Calculated properties

Q: What does GGA-PBEsol give for hexagonal MnSe (manganese monoselenide) in P63/mmc, hexagonal?
A: The volume per atom is 17.7 A^3/atom.
As measured, MnSe (P63mc) has a volume of 24.70 Å³/atom (diffraction).

Task: estimate the MACE-MPA-0 (machine-learned potential) result for GaInSiGeO7 in P1.
Answer: volume per atom 11.9 A^3/atom

Task: estimate the GGA-PBEsol result for orthorhombic Co2MnNi4Pt in Pmm2, orthorhombic.
Answer: volume per atom 11.2 A^3/atom

Q: What does PBEsol+D3 give for trigonal ordered Ga0.75Al0.25N in P3m1, trigonal (uniaxially strained by +0.8% along [0001])?
A: The volume per atom is 11.2 A^3/atom.